DFT results

[B3PW91] Cs2U2O7 [C2/m]: calculated E_g (direct) = 3.740 eV
[HSE06] Pb3GeS2Se2 [#65]: calculated band gap = 0.50 eV
[MACE-MPA-0 (machine-learned potential)] CaLa2CoO6 [R-3]: wavenumber of the lowest-lying optical phonon at the Brillouin zone centre (negative if imaginary) = 88.67 cm-1
[PET-OMat-S (machine-learned potential)] hafnium sulfide (Hf5S4) [#87]: wavenumber of the lowest-lying optical phonon at the Brillouin zone centre (negative if imaginary) = 90.19 cm-1
[r2SCAN] FeB-type MnB, +1.5% biaxial strain in the (010) plane: distance from boron to the furthest atom in its first coordination sphere = 1.795 Å, ε_⊥ (normal to the (010) plane) = -0.791 %
[r2SCAN] cobalt silicide (CoSi2) [#58]: volume per atom = 13.1 Å^3/atom [experimental value: CoSi2 (Fm-3m): volume = 12.87 Å³/atom (diffraction)]
[r2SCAN] intermetallic W2Ta3Ni [#123], +4.5% shear strain between [001] and [100]: density of states within about 0.2 eV of the Fermi energy = 0.881 states/eV per atom, total energy per atom referenced to zero strain = 7.066 meV/atom, τ_shear = 3.197 GPa
[rSCAN] sodium cadmium bromide (Na2CdBr4) [#65], -0.75% uniaxial strain along [001]: volume per atom = 28.9 Å^3/atom